Calculated properties

Crystal, Symmetry, Case, Theory, Calculated VBM–CBM gap [eV], measured
TiRh2In, Fm-3m, on the lattice of MgRh2In, LDA, 0.00, -
rock-salt GaTe, -, "+2.25% biaxial strain in the (001) plane, other dimensions held", HSE06, 0.00, "unstrained GaTe (monoclinic layered, C2/m): band gap 1.66 eV (photoluminescence)"
monoclinic ordered Nb0.4Ta0.6, C2/m, -, rSCAN, 0.00, -
tetragonal In2Al2SbAs3, P-4m2, "+1.5% uniaxial strain along [001], other dimensions held", PBEsol, 0.17, -
Sc3CuO6, P-1, +3% biaxial strain in the (010) plane, HSE06, 1.95, -
Cs2AgBiBr6, Fm-3m, -, TASK, 2.24, "band gap 2.19 eV (elpasolite (double perovskite), powder, indirect)"
GaAlAs2, P3m1, +0.5% biaxial strain in the (0001) plane, HSE06, 1.53, -
tetragonal GaN, P42/mnm, at 12 GPa, GW (G0W0@HSE06), 4.02, "GaN (hexagonal, P63mc) at ambient pressure: band gap 3.4 eV"
monoclinic MgCu2SiOTe3, Cm, -, LDA, 0.00, -
Hf2V3Co, R-3m, +2% uniaxial strain along [11-20], HSE06, 0.00, -
rhombohedral Sr2RuGa, R3m, +0.75% biaxial strain in the (0001) plane, HSE06, 0.00, -
monoclinic VSeBr, P21/m, -, SOGGA11-X, 2.46, -